Simulation summary

Hg2BrI (P42cm, tetragonal)
functional: r2SCAN+D3(BJ)
calculated band gap: 0.00 eV

K3ClBr2 (P-3m1, trigonal), external pressure of 1 GPa
functional: DFT (LDA)
calculated band gap: 4.25 eV

Li2SrO2 (I41/amd, tetragonal)
functional: DSH
calculated smallest direct gap: 6.513 eV

TaIr (P4/mmm), +1.5% uniaxial strain along [100], other dimensions held
functional: PET-OMAD-S (machine-learned potential)
lowest optical phonon at the zone centre (negative if imaginary): 123.4 cm⁻¹

Ga2Al3PAs4 (Imm2, orthorhombic)
functional: DFT-PBEsol
remark: without LO-TO splitting
highest zone-center phonon: 415 cm-1

Zn2BeSe2Te (P3m1, trigonal)
functional: PET-OMat-S+D3(BJ) (machine-learned potential)
formation energy: -0.56 eV/atom

WMoBa6O12 (R-3, rhombohedral)
functional: DFT-r2SCAN
remark: doubtful
hole mass (harmonic mean over directions): 4.031 m_e

Al2MgSi2 (P-3m1, trigonal)
functional: DFT-r2SCAN
formation energy: -0.02 eV/atom

In2AlGa2As5 (R3m, rhombohedral)
functional: DFT-PBEsol
shear modulus (Hill average): 33.39 GPa
Young's modulus (Hill average): 85.06 GPa
elastic constant C11: 111.7 GPa
elastic constant C12: 39.81 GPa
elastic constant C13: 33.96 GPa
elastic constant C33: 125.5 GPa

BN (P-6m2), -4.5% uniaxial strain along [1-100]
functional: r2SCAN+rVV10
calculated band gap: 4.82 eV
measured: unstrained BN (P-6m2): optical gap 6.04 eV (deep-UV cryogenic micro-photoluminescence of the exciton)

In2CrY6N3 (C2/m, monoclinic)
functional: MACE-MPA-0 (machine-learned potential)
formation energy: -0.88 eV/atom

AlScN2 (R-3m, rhombohedral), +2.25% shear deformation between [1-100] and [11-20]
functional: DFT-PBEsol
energy relative to the unstrained cell: 2.719 meV/atom
shear stress: 3.982 GPa

ZrSc2CaO6 (R3, rhombohedral), external pressure of 7.5 GPa
functional: r2SCAN+D3(BJ)
static dielectric constant: 15.4

Cu2WV (Cmmm, orthorhombic)
functional: DFT-HSE06
density of states within about 0.2 eV of the Fermi level: 0.671 states/eV per atom
mean Fermi velocity: 4.223 10⁵ m/s
shear modulus (Hill average): 67.37 GPa
Young's modulus (Hill average): 182.2 GPa
Poisson's ratio (Hill average): 0.352
longitudinal speed of sound in a polycrystal: 5.087 km/s

silver aluminum disulfide (P3m1, trigonal), under biaxial strain of +0.75% in the (11-20) plane
functional: DFT (LDA)
volume: 17.7 Å³/atom
measured: unstrained AgAlS2 (P3m1): volume 18.14 Å³/atom (diffraction)

MgCsN3O6 (R3, rhombohedral)
functional: DFT-HSE06
remark: doubtful
electron effective mass: 4.38 m_e

Ga4P3Sb (R3m, rhombohedral)
functional: PET-OMAD-S (machine-learned potential)
volume: 22.0 Å³/atom

CdPt4Ba (F-43m, cubic), at the lattice parameters of BaPt4In
functional: optB86b-vdW
density of states within about 0.2 eV of the Fermi level: 0.752 states/eV per atom

Rb2PdOSe (Imm2), +5.4% shear strain between [010] and [001]
functional: RS-DDH
calculated smallest direct gap: 3.204 eV

MnIn (P6/mmm)
functional: optB86b-vdW
magnetic moment: 1.53 μB/atom

NaAgO (Cmme)
functional: DFT-HSE06
calculated smallest direct gap: 2.330 eV

MgH4O2Br2 (C2/m)
functional: SevenNet-0 (machine-learned potential)
formation energy: -1.31 eV/atom

Sn3S3Se2Te (R3)
functional: rVV10
lowest optical phonon at the zone centre (negative if imaginary): 55.15 cm⁻¹

aluminium monotelluride (Fm-3m, cubic)
functional: PET-OMat-S (machine-learned potential)
remark: doubtful: it includes the strain energy of another functional's geometry
formation energy: -0.20 eV/atom

Pt2PdSrO6 (Cmmm, orthorhombic), under biaxial strain of +4.5% in the (100) plane
functional: DFT-PBEsol
lowest optical phonon at the zone centre (negative if imaginary): 103.7 cm⁻¹

Cu2AlNi (I-4m2, tetragonal)
functional: MACE-MPA-0 (machine-learned potential)
shear modulus (Hill average): 58.28 GPa
Young's modulus (Hill average): 154.3 GPa
elastic constant C11: 183.3 GPa
elastic constant C12: 108.2 GPa
elastic constant C13: 137.9 GPa
elastic constant C33: 184.5 GPa

silver aluminum diselenide (P-4m2, tetragonal), under biaxial strain of +1.2% in the (001) plane
functional: mBJ+SOC
calculated smallest direct gap: 1.723 eV
measured: unstrained AgAlSe2 (I-42d): band gap 2.55 eV

CsSrInBr6 (P312)
functional: DFT-PBEsol
formation energy: -1.63 eV/atom

Na2H2ClF3 (Pm, monoclinic)
functional: DFT-r2SCAN
lowest optical phonon at the zone centre (negative if imaginary): 62.03 cm⁻¹

Ca3GeO (Imma, orthorhombic), under biaxial strain of +2.25% in the (001) plane
functional: MACE-MPA-0+D3(BJ) (machine-learned potential)
lowest optical phonon at the zone centre (negative if imaginary): -46.08 cm⁻¹

Rh2FeTa (P4/mmm, tetragonal)
functional: MACE-MPA-0 (machine-learned potential)
shear modulus (Hill average): 113.3 GPa
Young's modulus (Hill average): 293.8 GPa
elastic constant C11: 324.8 GPa
elastic constant C12: 173.9 GPa
elastic constant C13: 197.7 GPa
elastic constant C33: 405.5 GPa

As3PSe6 (Pm, monoclinic)
functional: rVV10
bulk modulus: 31 GPa